According to DFT (r2SCAN), Pb6SSe3Te2 (space group Pmm2) has a unit-cell parameter a of 4.415 Å, a b lattice parameter of 6.303 Å and a c-axis length of 13.32 Å.
According to SevenNet-0 (machine-learned potential), strontium trisulfide (space group #41) (remark: doubtful: it relaxed to a cell whose proportions differ from the given one's by over 8%) has a compression modulus of 28 GPa.
According to DFT (r2SCAN), a Sb substitutional on Al (SbAl) (site 1 of 2) in D022 tantalum trialuminide (space group #139) (1 out of 27) has a near-Fermi-level density of states (DOS, window half-width ≈ 0.4 eV) of 0.239 states/eV per atom.
At the vdW-DF2 level, a neutral Ir vacancy defect (VIr) (site 1 of 3) in Ti-W-Ir compound Ti6WIr5 (space group #65) (36-atom simulation cell) shows a near-Fermi-level density of states (DOS, window half-width ≈ 0.4 eV) of 0.768 states/eV per atom.
At the DFT (r2SCAN) level, a Pd substitutional on Cu (PdCu) in Nb-Ir-Cu compound NbIrCu4 (space group #216) (1 out of 16) shows a unit-cell parameter a of 6.751 Å, an average distance from the impurity site to the 6 nearest atoms of 2.439 Å and an atomic volume change ΔΩ/Ω0 of 1.500 %.
According to DFT (r2SCAN), the (100) facet of magnesium mercury zinc telluride (Mg2HgZn2Te5) (space group #44) (4.4 Å slab) has a surface energy σ of 0.3 J/m².
According to PBEsol+DMFT, Fe substituting for Mn in Mn2AlB2 (space group P4/mbm) (1 in 12) has a largest lasting magnetic moment of any d shell in the paramagnetic regime of 0.888 μB and a maximum instantaneous local moment of a d shell of 1.880 μB.
At the rMS-RPBEl level, the Ba-Sr-Au-In compound Ba2SrAu3In9 (space group #42) (remark: doubtful: it includes the strain energy of another functional's geometry) shows an E_form of -0.5 eV/atom.
At the r²SCAN+D3(BJ) level, a Sb substitutional on Se (SbSe) (site 1 of 4) in TaW3S4Se4 (space group #8) (25% Sb doping) shows a unit-cell parameter a of 26.58 Å, a b lattice parameter of 3.219 Å, a c-axis length of 5.665 Å, an average distance from the impurity site to the 3 nearest atoms of 2.859 Å and an atomic volume change ΔΩ/Ω0 of 3.058 %.
According to PET-OMat-S (machine-learned potential), the Hf-Co-Ga compound Hf3CoGa3 (space group #12) has a compression modulus of 127 GPa.
At the DFT (r2SCAN) level, the (0001) surface of EuHg3 (space group P63/mmc) (5.0 Å film) (remark: not the ground state; doubtful) shows a spin polarization near the Fermi level of 25.37 %.
At the HISS+SOC level, a (11-20)-oriented K6O2Se surface (space group #162) (10.3 Å slab) shows a calculated direct band gap of 2.132 eV.
According to DFT (r2SCAN), W substituting for In (6-fold site) in In3S4 (space group I41/amd) (1 in 12) has a near-Fermi-level density of states (DOS, window half-width ≈ 0.4 eV) of 0.276 states/eV per atom.
At the hybrid DFT (HSE06) level, an As substitutional on Sn (AsSn) in tin germanide (SnGe5) (space group #8) (1 out of 6) shows a calculated ε(lowest unoccupied) − ε(highest occupied) of 0.000 eV.
At the SevenNet-l3i5 (machine-learned potential) level, the (100) facet of strontium tin sulfide (SrSnS2) (space group #31) (4.1 Å slab) shows a surface energy σ of 0.4 J/m².
According to hybrid DFT (HSE06), a Ba substitutional on Ti (BaTi) in alpha-PbO2-type titanium dioxide (1 out of 16) has a calculated largest Eg near the Fermi energy of 3.618 eV and a calculated ε(lowest unoccupied) − ε(highest occupied) of 3.618 eV. Experiment gives TiO2 (Pbcn) an optical gap of 3.18 eV (nanostructure, roughly, taken as an indirect gap, at an unstated temperature, by EELS and diffuse reflectance, on a nanocrystalline powder).
At the BEEF-vdW level, Sn substituting for Ge in GeCu2O4 (space group C2/c) (1 in 4) shows a total spin moment ms of the cell of 0.000 μB and a largest atomic spin magnetic moment of 0.584 μB.
According to HISS+SOC, Lu4SnGeTe2 (space group #82) has a calculated band gap Eg of 0.9 eV.
According to rev-vdW-DF2, Sn4Te3S (space group #36) has a calculated band gap Eg of 0.3 eV.
At the hybrid DFT (HSE06) level, the (010) surface of Pt6Ni5P (space group Immm) (10.4 Å film) shows a near-Fermi-level density of states (DOS, window half-width ≈ 0.2 eV) of 0.276 states/eV per atom, a spin polarization near the Fermi level of 8.98 % and a largest atomic spin magnetic moment of 1.487 μB.
At the DFT (PBEsol) level, cobalt rhodium sulfide (CoRh2S4) (space group #227) shows a cell volume per atom of 15 Å3/atom.
According to DFT (r2SCAN), the La-Cu-Al compound La3Cu4Al4 (space group #217) has a near-Fermi-level density of states (DOS, window half-width ≈ 0.4 eV) of 0.413 states/eV per atom.
According to HSE12s, an ultrathin sheet of HfSn2S4Se2 (space group #12) (1 layer thick) has an electron effective mass m* of 0.60 mₑ.
According to DFT (r2SCAN), a neutral O vacancy defect (VO) (site 1 of 3) in a sheet of PdN2O6 (pure-element reservoirs, 36-atom supercell) has a defect formation energy of 0.8 eV.
At the hybrid DFT (HSE06) level, Zn substituting for Mg in BaMgF4 (space group Cmc21) (1 in 4) shows a unit-cell parameter a of 4.132 Å, a b lattice parameter of 14.74 Å, a c-axis length of 5.870 Å, an average distance from the impurity site to the 6 nearest atoms of 2.049 Å and an atomic volume change ΔΩ/Ω0 of 0.804 %.
At the r²SCAN+SOC level, a Zr substitutional on La (ZrLa) in LaYSbBi (space group #160) (14.3% Zr doping) shows a near-Fermi-level density of states (DOS, window half-width ≈ 0.4 eV) of 0.201 states/eV per atom.
According to DFT-LDA, alpha-CV2 (remark: doubtful: it includes the strain energy of another functional's geometry) has an E_form of -0.5 eV/atom. In experiments on CV2 (phase not stated), the formation enthalpy is -147.28 kJ/mol, or -0.50881 eV/atom (298 K).
According to DFT (PBEsol), neutral antisite Rh on the Mg sublattice (RhMg) (next to 8 Mg and 2 Rh) in Mg-La-Rh compound Mg9LaRh3 (space group #2) (26-atom simulation cell) has a near-Fermi-level density of states (DOS, window half-width ≈ 0.4 eV) of 0.672 states/eV per atom.
According to hybrid DFT (HSE06), Mg2Al3B10 (space group P6/mmm) has a compression modulus of 185 GPa.
According to DFT-LDA, H substituting for O in rock-salt CaO (space group Fm-3m) (1 in 27) has a calculated largest Eg near the Fermi energy of 3.456 eV and a calculated ε(lowest unoccupied) − ε(highest occupied) of 0.000 eV. Experimentally, undoped CaO (Fm-3m) has a band gap of 7.0 eV.
According to LAK, Zr substituting for Hf (15-fold site) in Hf5Si3 (space group P63/mcm) (5% Zr) has a near-Fermi-level density of states (DOS, window half-width ≈ 0.4 eV) of 0.448 states/eV per atom.
According to PET-OMat-S (machine-learned potential), the Ni-Cu-Sn compound Ni2CuSn4 (space group #166) has a compression modulus of 86 GPa.